We ran r2SCAN meta-GGA on Sc6B8NF (P3m1) and found that its V/N is 10.8 Å^3/atom.
We ran r2SCAN+rVV10 on NbMoInB2 (Pmmn, no. 59) and found that its V/N is 13.8 Å^3/atom.
When CuNi(CN)4 (Cmcm, no. 63) is calculated with r2SCAN+rVV10, the V/N is 14.5 Å^3/atom.
When Cu2Ti5O11 (P-1) is calculated with r2SCAN+U, the V/N is 13.0 Å^3/atom.
We ran r2SCAN+rVV10 on ScSnS2Br (Pnma, no. 62) and found that its V/N is 24.5 Å^3/atom.
We ran r2SCAN meta-GGA on MgNi6SnN2 (Fm-3m, no. 225) and found that its V/N is 11.1 Å^3/atom.
When Nb3B4 (Immm, no. 71) is calculated with r2SCAN meta-GGA, the V/N is 10.5 Å^3/atom. Experimentally, it has a volume of 10.97 Å³/atom (diffraction).
We ran HSE06 hybrid DFT on ZnTeO4 (P21/c, no. 14) and found that its V/N is 11.3 Å^3/atom.
We ran r2SCAN meta-GGA on HfGe2O6 (Pbcn, no. 60) and found that its V/N is 9.9 Å^3/atom.
When Ac2MgGeO6 (Cmc21, no. 36) is calculated with HSE06 hybrid DFT, the V/N is 15.3 Å^3/atom.
When Li4MgGa2SnO8 (P43212, no. 96) is calculated with r2SCAN meta-GGA, the V/N is 9.3 Å^3/atom.
When TiNi3Cu (P-3m1, no. 164) is calculated with r2SCAN meta-GGA, the V/N is 11.4 Å^3/atom.